Simulation summary

triclinic C6H18AsCl2NSi2 (P-1) was studied in r2SCAN+rVV10, where its mean atomic volume equals 11 A^3/atom. Experiment gives it a volume of 11.81 Å³/atom (173 K, diffraction).